PBEsol gives HfZr2SnO8 in Pmm2 an average volume per atom of 11 Å³/atom.
PBE gives Si$_2$Bi$_2$O in I4/mmm (at a pressure of 3 GPa) an average volume per atom of 29 Å³/atom.
AM05 predicts that Sn$_2$GeSeTe$_2$ in P3m1 has an average volume per atom of 28 Å³/atom.
PBE gives Sr$_2$SbTaO$_6$ in P4/mmm (at a pressure of 8 GPa) an average volume per atom of 14 Å³/atom.
PBEsol gives ordered Mg$_{0.5}$Cd$_{0.25}$Zn$_{0.25}$O in Pm an average volume per atom of 13 Å³/atom.
PBE predicts that alpha-pentatantalum trisilicide (biaxially strained by -2% in the (110) plane) has an average volume per atom of 16 Å³/atom. In experiments on unstrained Ta5Si3 (I4/mcm), the volume is 15.44 Å³/atom (diffraction).
PBE+D3(BJ) gives AuBiAsI in R3m an average volume per atom of 34 Å³/atom.
PBE predicts that RuCoIr$_2$Si$_8$ in P2/m (uniaxial strain ∥ [010]: -1.5%) has an average volume per atom of 15 Å³/atom.